| Formula | Space group | Case | Functional | Remark | Result | experimental value |
|---|---|---|---|---|---|---|
| PtNb | P4/nmm | - | HSE | without LO-TO splitting | top zone-centre optical mode 257 cm^-1 | - |
| Al$_{3}$PSb$_{2}$ | P3m1 | - | r2SCAN+D3(BJ)-ATM | - | mean atomic volume 26.0 Å³/atom | - |
| SnAgZr | P6$_{3}$mc | - | GGA-PBEsol | - | enthalpy of formation -0.36 eV per atom | - |
| Bi$_{2}$Au$_{2}$KCs$_{3}$ | Pm | - | AM05 | - | enthalpy of mixing ΔH$_{mix}$ from the Cmcm end members Cs$_{2}$AuBi and K$_{2}$AuBi 6.810 meV/atom | - |
| Sr2IrGa | R3m | - | SevenNet-l3i5 (machine-learned potential) | - | elastic stiffness constant C$_{44}$ 0.39 GPa; Hill-averaged Poisson ratio 0.367; polycrystalline longitudinal sound velocity 1.921 km/s; v$_{t}$ (polycrystal) 0.881 km/s; Debye temperature from elastic constants 90.70 K | - |
| zincblende BeO | - | - | SevenNet-0 (machine-learned potential) | - | mean atomic volume 7.0 Å³/atom | BeO (P63mc): volume = 6.90 Å³/atom (diffraction) |
| CSe | Pnma | under 1 GPa pressure | r2SCAN+D3(BJ) | - | lowest optical phonon frequency at Γ (imaginary shown as negative) -34.76 cm^-1 | - |
| rocksalt BaTe | Fm$\bar{3}$m | +3% biaxial strain parallel to (110) | rev-vdW-DF2 | - | theoretical minimum direct band gap 1.812 eV | - |
| BiHgRbCl$_{6}$ | P312 | - | GGA-PBEsol | doubtful | harmonic mean of the directional hole effective masses 7.921 m_e | - |
| ZrGeO$_{4}$ | Cmmm | +3% biaxial strain parallel to (001) | GGA-PBEsol | - | mean atomic volume 11.6 Å³/atom | unstrained ZrGeO4 (I41/a): volume = 10.41 Å³/atom (diffraction) |
| GaTe | Fmm2 | - | r2SCAN+D4 | doubtful: it includes the strain energy of another functional's geometry | enthalpy of formation -0.41 eV per atom | GaTe (C2/m): formation enthalpy = -78 kJ/mol (298 K, calorimetry) |
| Sn$_{2}$ZrS$_{4}$Se$_{2}$ | Cm | +0.75% biaxial strain parallel to (010) | rVV10 | - | lowest optical phonon frequency at Γ (imaginary shown as negative) 38.01 cm^-1 | - |
| Al$_{3}$NAs$_{2}$ | P3m1 | - | PET-OMat-S (machine-learned potential) | without LO-TO splitting | top zone-centre optical mode 657 cm^-1 | - |
| B$_{5}$PAsSb$_{3}$ | R3m | - | optB86b-vdW | - | theoretical minimum direct band gap 1.043 eV | - |
| Sn$_{2}$SiC | P3m1 | +1% axial strain in the [0001] direction | r²SCAN | - | DOS near E$_{F}$ (about ±0.2 eV) 0.155 states/eV per atom; mean Fermi velocity ⟨v$_{F}$⟩ 3.509 10⁵ m/s | - |
| Ca$_{2}$Ge | Fm$\bar{3}$m | -1.5% biaxial strain parallel to (001) | LDA | - | theoretical E$_{g}$ 0.43 eV | - |
| BaHgF4 | P4/mmm | - | GGA-PBEsol | - | electron effective mass 0.51 m_e | - |
| Mo$_{2}$Si | I4/mcm | sheared by +3.6% between the [100] and [001] axes | GGA-PBEsol | - | DOS near E$_{F}$ (about ±0.2 eV) 0.786 states/eV per atom; E(ε) − E(0) 8.479 meV/atom; stress in shear 5.312 GPa | - |
| K2Li2SeTe | P4mm | -1.2% uniaxial strain along [110] | HISS | - | lowest optical phonon frequency at Γ (imaginary shown as negative) 80.53 cm^-1 | - |
| HgMgSi$_{2}$P$_{4}$ | I$\bar{4}$ | - | GGA-PBEsol | doubtful | harmonic mean of the directional hole effective masses 0.373 m_e | - |
| B2 PdAl | Pm-3m | +2.4% biaxial strain in the (001) plane | r²SCAN | doubtful: the k-mesh, or the interpolation on it, may be too coarse; without LO-TO splitting | top zone-centre optical mode 228 cm^-1 | - |
| SnPd$_{2}$La$_{2}$ | Immm | - | r2SCAN+rVV10+SOC | - | DOS near E$_{F}$ (about ±0.2 eV) 0.330 states/eV per atom | - |
| α-MoB$_{2}$ | P6/mmm | - | optB88-vdW | - | mean atomic volume 8.9 Å³/atom | volume = 8.14 Å³/atom (diffraction) |
| In3Te4 | R-3m | - | rVV10 | - | mean atomic volume 32.4 Å³/atom | - |